CoSb2S2O4F12 (P-1): calculated and measured properties

Volume. Calculations give 14.57 Å³/atom with r2SCAN+U+rVV10. Measurements give 15.64 Å³/atom (diffraction).